Computed values

When rhombohedral ScAl2CNO (space group R-3m) (uniaxial [11-20] strain of +1.5%) is calculated with mBEEF, the computed smallest direct gap is 1.040 eV.
We ran DFT-HSE06 on monoclinic CsSnFBr2 (space group P21/m) (at 3 gigapascals) and found that its computed band gap is 3.66 eV.
When trigonal LaZrCo2Pb2 (space group P-3m1) is calculated with HSEsol, the computed band gap is 0.00 eV.
When rhombohedral Ba2Ag (space group R-3m) is calculated with PET-OMAD-S (machine-learned potential), the lowest optical phonon at the zone centre (negative if imaginary) is 56.65 cm⁻¹.
When monoclinic LaLu2F3At6 (space group Cm) is calculated with HSE06+D3(BJ) (remark: without LO-TO splitting), the highest zone-center phonon is 289 cm-1.
We ran DFT-PBEsol on tetragonal Ca8LiPd3 (space group P422) and found that its volume is 27.7 Å³/atom.
We ran DFT-HSE06 on tetragonal WGe2 (tungsten digermanide) (space group I4/mmm) and found that its volume is 14.9 Å³/atom.
We ran mBEEF on Zr3MoIr2 (space group Cmmm) (on the lattice of Ti3MoIr2) and found that its computed band gap is 0.00 eV.
We ran DFT-r2SCAN on CaAuSi3 (space group I4mm) (remark: doubtful) and found that its Drude plasma energy (along c) is 2.967 eV and its resistivity times mean free path, ρλ (along c) is 41.33 10⁻¹⁶ Ω m².
We ran SevenNet-0 (machine-learned potential) on monoclinic ordered KAl0.5In0.5O2 (space group P2/m) and found that its formation energy is -1.94 eV/atom.
When triclinic Cd3Hg3S2Se4 (space group P1) is calculated with M06-SX, the energy of mixing from Cd3SSe2 and Hg3SSe2 in the Cc structure is -5.182 meV/atom.
We ran DFT-PBEsol on triclinic Ag2AlBTe3Se (space group P1) and found that its formation energy is -0.10 eV/atom.
We ran DFT (LDA) on ScI3 (space group R-3) (+1.5% biaxial strain in the (0001) plane) and found that its volume is 35.6 Å³/atom.
When triclinic ordered Ba2.5Ca1.5Cd (space group P1) is calculated with r²SCAN+D3(BJ), the computed band gap is 0.00 eV.
We ran DFT-PBEsol on monoclinic Ba6Bi3IBr2 (space group C2/m) (in the Sr6Bi3IBr2 lattice) and found that its computed smallest direct gap is 0.437 eV.
We ran HISS on Ca4Ni (space group Pm-3m) and found that its computed band gap is 0.00 eV.
When AgGaP2Se5S (space group P1) is calculated with r²SCAN+D3(BJ), the volume is 23.1 Å³/atom.
When tetragonal PtB (platinum monoboride) (space group I4/mmm) is calculated with rev-vdW-DF2, the volume is 13.9 Å³/atom. In experiments on PtB (P63/mmc), the volume is 9.91 Å³/atom (diffraction).
We ran DFT-HSE06 on orthorhombic Zr3Sn (space group Pmmn) and found that its density of states within about 0.2 eV of the Fermi level is 0.639 states/eV per atom.
When La3LuO6 (space group P3m1) (at 15 GPa) is calculated with HSE06+BSE (remark: doubtful), the binding energy of the lowest direct exciton is 0.487 eV and the refractive index at 589 nm with excitons is 2.215.
When CaMg (space group Cmmm) is calculated with r²SCAN+D4, the density of states within about 0.4 eV of the Fermi level is 0.766 states/eV per atom.
We ran DFT-HSE06 on monoclinic ordered GeS0.4Se0.2Te0.4 (space group C2/m) (remark: doubtful: it includes the strain energy of another functional's geometry) and found that its formation energy is -0.05 eV/atom.
We ran LAK on tetragonal LuB2C2 (space group I4/mcm) and found that its density of states within about 0.2 eV of the Fermi level is 0.150 states/eV per atom.
We ran optB88-vdW on monoclinic Sn2Si3C3 (space group Pm) ((100)-plane biaxial strain: +0.5%) and found that its density of states within about 0.2 eV of the Fermi level is 0.186 states/eV per atom.